Simulation summary

At the rev-vdW-DF2 level, carbon dioxide phase I shows a Hill-averaged Poisson ratio of 0.294. When it is measured, the Poisson's ratio is 0.26 (80 K).